Calculated properties

crystal, symmetry, case, measured, functional, remark, result
AuBaO2, R-3m, -, -, SevenNet-l3i5 (machine-learned potential), -, average volume per atom 23.8 Å³ per atom
CdTlRbSe2, C2/m, -, -, r²SCAN, -, calculated direct band gap 2.014 eV
scandium aluminate perovskite, -, "Ta at the Al position, substitution level 1/8", -, GGA-PBEsol, "doubtful: differences from other cells or methods may come from unequal k-meshes, smearings or other settings", maximum site-projected spin moment 0.558 μB
ScAg2InO4, P-3m1, "(10-10) surface, 8.4 Å film", -, HSE12s, -, ionization potential (IP) 6.16 eV
FeLa2MgSe6, R-3, -, -, GGA-PBEsol, -, E_form -1.21 eV per atom
Pd3Pt4, Immm, "(010) surface plane, 7.8 Å thick", -, r²SCAN, -, average nearest-neighbor distance ⟨dNN⟩ 2.719 Å; z_max − z_min of the slab's atomic positions 5.952 Å; separation of the closest pair of atoms 2.679 Å
Al2Zn2Mg, I4/mmm, -, -, AM05, -, average DOS within approximately ±0.4 eV of the Fermi level 0.318 states/eV per atom
NiPt2Co3Fe6, P4mm, -, -, r²SCAN, doubtful: it relaxed to a cell whose proportions differ from the given one's by over 8%, average DOS within approximately ±0.4 eV of the Fermi level 0.662 states/eV per atom; DOS spin polarization near EF -62.17 %; maximum site-projected spin moment 3.364 μB
YLa2Mg, P4mm, "Hf at the Y position, substitution level 1/8", -, r²SCAN, "doubtful: the cells may differ in a second way, such as a distortion that only some of them made, so their differences needn't come from the stated change", average DOS within approximately ±0.4 eV of the Fermi level 1.156 states/eV per atom
MnFe2F8, I-42m, "(110) surface, 10.0 Å film", -, BEEF-vdW, not the ground state, vacuum work function 7.31 eV
Ru6CoRhAl8, Cmmm, -, -, r²SCAN, -, alloy formation enthalpy from the I4/mmm parent compounds Ru3CoAl4 and Ru3RhAl4 0.774 meV atom⁻¹
RhNb, P4/mmm, "(101) surface plane, 4.6 Å thick", -, r²SCAN, "doubtful: the cells may differ in a second way, such as a distortion that only some of them made, so their differences needn't come from the stated change", average nearest-neighbor distance ⟨dNN⟩ 2.636 Å; z_max − z_min of the slab's atomic positions 2.650 Å; separation of the closest pair of atoms 2.636 Å
PdTi4S8, C2/m, -, -, GGA-PBEsol, -, average DOS within approximately ±0.4 eV of the Fermi level 0.368 states/eV per atom
orthorhombic ruthenium diboride, -, "Al at the B position, substitution level 1/16", -, rev-vdW-DF2, -, average DOS within approximately ±0.4 eV of the Fermi level 0.275 states/eV per atom
RbKAuP, Ama2, "neutral Au-on-K antisite, 32-atom cell", -, r2SCANh+SOC, -, calculated widest band gap in the vicinity of the Fermi level 1.602 eV; calculated HOMO-LUMO gap 1.602 eV
WTiSiGe3, C2, "neutral Si-on-Ge antisite (next to 7 Ge, 2 Si, 2 Ti and 3 W), 36-atom cell", -, HISS, -, average DOS within approximately ±0.4 eV of the Fermi level 0.246 states/eV per atom
SnW2NbS8, P3m1, "In at the W position (site 2 of 2), substitution level 1/6", -, rVV10, -, average DOS within approximately ±0.4 eV of the Fermi level 0.394 states/eV per atom
ZrKTe2, -, "(11-20)-oriented slab, thickness: approx. 8 Å, indexing: ordered cell, substitution: Rb for outermost K", -, HSEsol, -, average DOS within approximately ±0.2 eV of the Fermi level 0.380 states/eV per atom
Zn5CuIr2, I4/mmm, "Ru at the Ir position, substitution level 1/8", -, vdW-DF-C09, doubtful: it includes the strain energy of another functional's geometry, ΔE_sub 0.37 eV
BaAl2S4, I422, -, -, MACE-MPA-0 (machine-learned potential), -, B0 34 GPa
WRh2, I41/amd, "(001) surface, 5.7 Å film", -, SG4, -, vacuum work function 4.83 eV
AlZnCa4, P4/mmm, "(110) surface plane, 13.0 Å thick", -, LDA, doubtful: it includes the strain energy of another functional's geometry, surface energy γ 0.69 J m⁻²
Pd2LaMg2, I4/mmm, "(100) surface plane, 10.3 Å thick", -, GGA-PBEsol, -, vacuum work function 3.55 eV
tin telluride, Pnma, "two-dimensional structure, thickness of 2 layers", "SnTe (ferroelectric distorted rock salt, 1 unit cell thick, Fm-3m): band gap = 1.5 eV (few layers, film, 0.63 nm, (001) face, 4.7 K, scanning tunneling spectroscopy)", LDA, -, calculated direct band gap 0.448 eV
GaMo2B, P6_3/mmc, -, -, vdW-DF3-opt2, doubtful: it includes the strain energy of another functional's geometry, E_form -0.25 eV per atom
Cu6Ni, C2/m, -, -, MACE-MPA-0 (machine-learned potential), -, B0 138 GPa
MgBaS2, Pnma, "(001) surface plane, 20.7 Å thick", -, HSE, -, calculated bandgap energy 3.20 eV
kotulskite (palladium monotelluride), P6_3/mmc, "I at the Te position, substitution level 1/16", -, PET-OMAD-S (machine-learned potential), -, ΔE_sub 0.46 eV
Ca3Nb3Ir6AlZn2, F222, -, -, r²SCAN, -, E_form -0.56 eV per atom
stannite-type SnHgCu2Se4, -, -, -, r2SCANh, -, calculated HOMO-LUMO gap 0.165 eV
ZnPtBa, P-6m2, "(11-20) surface plane, 17.5 Å thick", -, HSE, -, calculated bandgap energy 0.00 eV
Pb4SSe2Te, P4/mmm, -, -, SevenNet-0 (machine-learned potential), -, B0 41 GPa